Simulation summary

Sc4GaC2Sb (space group P-6m2, #187), neutral vacancy on the carbon sublattice, 32-atom cell, from the pure elements; r2SCAN; defect formation energy 2.0 eV
Ag2Zn3Ga2(100) (space group C2/m, #12), 17.3 Å film; LDA; density of states within about 0.2 eV of the Fermi energy 0.318 states/eV per atom
BaTlSb(10-10) (space group P63mc, #186), 12.6 Å film; HSE06; mean nearest-neighbour distance 3.168 Å; separation of the film's two opposite outermost atomic planes 11.45 Å; shortest interatomic distance 3.040 Å
Cd5SSe3Te(11-20) (space group R3m, #160), 4.3 Å film; r2SCAN; ionization potential 5.9 eV
2H-WS2, free-standing 2D crystal, 1 layer; r2SCAN+D3(BJ); ionization potential 5.9 eV [measured: WS2 (R3m): ionisation energy 5.74 eV (film, 1 layer)]
LaY2IrO7 (space group Cmcm); r2SCAN+rVV10 (remark: doubtful: it includes the strain energy of another functional's geometry); formation energy from the elements -3.0 eV per atom
AgGa6 (space group P4/mmm, #123), tin dopant on a gallium site (12-fold site), 1 in 24; HSEsol; density of states within about 0.4 eV of the Fermi energy 0.318 states/eV per atom
SnPb2P2Se6 (space group P3, #143); PET-OMAD-S (machine-learned potential); polycrystalline transverse sound velocity 1.394 km/s; Debye temperature from elastic wave velocities 155.1 K